DFT results

HSE06 predicts that a Bi<sub>Te</sub> center (next to 1 Cd and 3 Zn) in Zn<sub>2</sub>CdMgTe<sub>4</sub> [R3m, #160] (1-in-16 replacement) has a computed energy gap between occupied and unoccupied states of 0.000 eV.
r2SCAN predicts that a Se<sub>Te</sub> center (next to 2 Cd and 2 Mg) in Cd<sub>2</sub>MgSTe<sub>2</sub> [Cm, #8] (1-in-12 replacement) has a substitutional energy of -0.6 eV.
r2SCAN predicts that a (10-10)-oriented surface of OsLiF<sub>6</sub> [R-3, #148] (4.6-Å-thick slab) has a magnetic moment of 0.4 Bohr magnetons per atom.
OFR2 gives a Zn<sub>Sb</sub><sup>0</sup> center in Zn<sub>3</sub>Rh<sub>4</sub>Sb [I4/mmm, #139] (simulation box of 32 atoms) a density of states within about 0.4 eV of the Fermi energy of 0.330 states/eV per atom.
HISS+SOC gives the (010) surface of TaNiP [Pnma] (3.6 Å film) a computed band gap E<sub>g</sub> of 0.0 eV.
PBEsol gives a V<sub>W</sub><sup>0</sup> center in a sheet of MoWS<sub>2</sub>Te<sub>2</sub> (simulation box of 36 atoms) (remark: doubtful) an E<sub>vac</sub> − E<sub>VBM</sub> of 4.3 eV.
r2SCAN gives the (101) surface of Ti5AuIn4 [P4/mmm] (11.7 Å film) a workfunction of 3.7 eV.
r2SCAN gives a (001)-oriented surface of UGeO<sub>4</sub> [I4<sub>1</sub>/a, #88] (5.5-Å-thick slab) (remark: doubtful: the cell isn't fully relaxed) an electron affinity χ of 4.0 eV.
HSE06 gives A15 PtV<sub>3</sub> [Pm-3n, #223] (remark: doubtful: it includes the strain energy of another functional's geometry) a ΔE<sub>f</sub> of -0.5 eV per atom.
DD-RSH-CAM gives vanadium incorporated on the Ge sublattice in CaIrO3-type MgGeO<sub>3</sub> (1-in-6 replacement) a computed largest eigenvalue gap in the neighborhood of the Fermi level of 5.679 eV, a computed energy gap between occupied and unoccupied states of 5.679 eV, a cell spin magnetic moment of 1 Bohr magnetons and a largest local spin magnetic moment μ<sub>spin</sub> of 0.891 Bohr magnetons. In the lab, undoped MgGeO3 (Pbca) shows an optical gap of 5.68 eV (polycrystal, 295 K, diffuse reflectance).
WC predicts that a (100)-oriented surface of AlInPd<sub>2</sub>Ba [P4/nmm, #129] (9.1-Å-thick slab) has a density of states within about 0.2 eV of the Fermi energy of 0.603 states/eV per atom.
PBEsol+SOC gives HoAu2 [I4/mmm] a magnetic moment of 1.2 Bohr magnetons per atom.
LDA gives a (010)-oriented surface of FeReP [Pnma, #62] (5.6-Å-thick slab) a density of states within about 0.2 eV of the Fermi energy of 1.020 states/eV per atom, a spin polarization around the Fermi energy of -10.80 % and a largest local spin magnetic moment μ<sub>spin</sub> of 1.322 Bohr magnetons.
EAM (force field) predicts that the (001) surface of PdNi4Cu4 [I4/mmm] (3.5 Å film) has a surface energy per unit area of 1.7 J/m^2.
r2SCAN predicts that Ru<sub>2</sub>Os<sub>3</sub>CrV<sub>6</sub> [Immm, #71] has a ρ<sub>calc</sub> of 11.82 g/cc, an average nearest-neighbor distance of 2.543 Å, a unit-cell edge length a of 4.204 Å, a b lattice parameter of 5.972 Å, a c lattice constant of 12.65 Å and an avg. distance from Ru to its 8 NNs of 2.608 Å.
r2SCAN predicts that Hf substituting for Zr (3-fold site) in ZrWN2 [P-6] (16.7% Hf) has a unit-cell edge length a of 5.268 Å, a c lattice constant of 5.860 Å and a volume change per atom of -0.258 %.